DFT results

Task: estimate the r2SCAN+SOC result for GdMnSi (P4/nmm).
Answer: average DOS within approximately ±0.2 eV of the Fermi level 0.605 states/eV per atom, max. atomic spin moment m_s 6.904 μB and maximum on-site orbital magnetic moment (absolute value) 0.017 μB

Q: What does PBEsol give for CrS (P63/mmc) ((0001) in-plane biaxial strain of +1.2%)?
A: The ε_⊥ (normal to the (0001) plane) is -0.901 %.

Q: What does PBEsol+DMFT give for FeCo3 (Pm-3m)?
A: The max. long-lived d moment (PM state) is 1.769 μB and the largest unscreened (instantaneous) d-shell local moment is 2.361 μB.

Task: estimate the PET-OMat-S (machine-learned potential) result for Cs3TaSe3Te (Cmc21) (remark: without LO-TO splitting).
Answer: ω_max(Γ) 276 cm-1

Task: estimate the LDA result for Ni2Al3 (I4/mmm).
Answer: average DOS within approximately ±0.2 eV of the Fermi level 0.262 states/eV per atom

Task: estimate the SevenNet-0 (machine-learned potential) result for Rb3O4F (I4/mmm) (remark: without LO-TO splitting).
Answer: ω_max(Γ) 1156 cm-1

Q: What does B1WC give for Ba3SrMg2Si4O14 (Cm)?
A: The calculated E_g (direct) is 6.204 eV.

Q: What does HSEsol give for Na2UF8 (I4/mmm)?
A: The calculated E_g (direct) is 4.853 eV.

Q: What does PBEsol give for Fe2CoNi5 (Pmmm) (-1.2% uniaxial strain along [001])?
A: The magnetic moment is 1.27 μB/atom.

Task: estimate the SOGGA result for wurtzite HgS.
Answer: bulk modulus K 62 GPa
Experiment gives HgS (cinnabar) a bulk modulus of 19.4 GPa (isothermal, powder XRD).

Q: What does PBEsol+DMFT give for Cs2NaVI6 (P-3m1)?
A: The max. long-lived d moment (PM state) is 2.181 μB and the largest unscreened (instantaneous) d-shell local moment is 2.433 μB.

Q: What does CHGNet 0.3.0 (machine-learned potential) give for BaCrFeP2O8 (R3)?
A: The lowest q = 0 optical phonon frequency ν_opt (minus sign if imaginary) is -145.7 cm-1.

Task: estimate the PET-OMat-S (machine-learned potential) result for CsFe2As2 (I4/mmm).
Answer: V/N 22.4 Å^3/atom

Task: estimate the PET-OMAD-S (machine-learned potential) result for CuInF4 (P-43m) (at 4 GPa).
Answer: V/N 15.5 Å^3/atom

Task: estimate the r2SCAN result for CsRbCu6Se4 (Cm).
Answer: mean radius of the first coordination shell around the copper site 2.654 Å

Task: estimate the HSE06 result for Ti5C2N3 (Immm) ((001) in-plane biaxial strain of +3%).
Answer: calculated band gap 0.00 eV

Task: estimate the MEAM (force field) result for TiNi5 (Cmmm) ((001) in-plane biaxial strain of -1.5%).
Answer: V/N 11.5 Å^3/atom

Task: estimate the r2SCAN result for K5CuP2 (R-3m).
Answer: effective mass of electrons 0.27 m0

Task: estimate the PBEsol result for CsUZrTe5 (Pmma) (+2.25% shear strain between [001] and [010]).
Answer: mean nearest-neighbour distance 3.074 Å, shortest Zr–neighbor distance in the first coordination shell 2.890 Å and longest Zr bond length in the first coordination shell 3.099 Å

Task: estimate the r2SCAN result for MgSnCSe (Aem2).
Answer: formation energy from the elements 0.03 eV atom⁻¹

Q: What does PBEsol give for rutile HfO2?
A: The lowest q = 0 optical phonon frequency ν_opt (minus sign if imaginary) is 96.41 cm-1, the mean electronic dielectric constant ε_∞ is 4.723, the long-wavelength refractive index n_∞ averaged over polarisation directions is 2.173 and the optical anisotropy Δn (n_e − n_o) is 0.134.
When HfO2 (phase not stated) is measured, the electronic permittivity is 4 (refractive index squared) and the refractive index is 1.95 (infrared).

Task: estimate the r2SCAN result for NbS (P4/nmm).
Answer: bulk modulus K 116 GPa

Q: What does r2SCAN give for WNi3 (P63/mmc) ((11-20) in-plane biaxial strain of +1.2%)?
A: The ε_⊥ (normal to the (11-20) plane) is -0.961 %.

Q: What does SevenNet-0 (machine-learned potential) give for BaIr2Ga5 (Immm) (keeping the BaNi2Ga5 lattice)?
A: The Voigt–Reuss–Hill shear modulus is 13.66 GPa, the aggregate Young's modulus Y (VRH) is 38.66 GPa, the Poisson's ratio (Voigt–Reuss–Hill average) is 0.415, the v_L (polycrystal) is 3.125 km/s, the transverse elastic wave velocity in the polycrystal is 1.188 km/s and the elastic Debye temperature θ_D is 151.3 K.

Q: What does LC-ωPBE give for C4H6N2S4 (P-1) (at 1 GPa)?
A: The calculated E_g (direct) is 6.865 eV.

Task: estimate the PBEsol result for CuV3O8 (C2/m) (under biaxial strain of +1% in the (010) plane, other dimensions fixed).
Answer: average DOS within approximately ±0.4 eV of the Fermi level 0.352 states/eV per atom and max. atomic spin moment m_s 0.160 μB

Q: What does PBEsol give for CoPt3Ni4 (C2/m)?
A: The V/N is 12.4 Å^3/atom.

Q: What does HSE06 give for KBa2BiO5 (Immm) ((010) in-plane biaxial strain of -1%)?
A: The effective mass of electrons is 0.67 m0.

Task: estimate the PBEsol result for TaRuCoGa (P-42m).
Answer: formation energy from the elements -0.41 eV atom⁻¹

Task: estimate the r2SCAN result for K2BaIrO4 (I-4m2) (remark: doubtful).
Answer: harmonic average of the effective mass of holes over crystal directions 3.911 m0

Q: What does r2SCAN give for Y2Pt2O5 (P42/m)?
A: The Voigt–Reuss–Hill shear modulus is 50.96 GPa, the aggregate Young's modulus Y (VRH) is 138.4 GPa, the C11 is 229.1 GPa, the C12 is 109.0 GPa and the C13 is 119.4 GPa.

Task: estimate the MACE-MPA-0 (machine-learned potential) result for PbTeO3 (P21/c).
Answer: V/N 19.4 Å^3/atom
In experiments on PbTeO3 (C2/c), the volume is 17.79 Å³/atom (diffraction).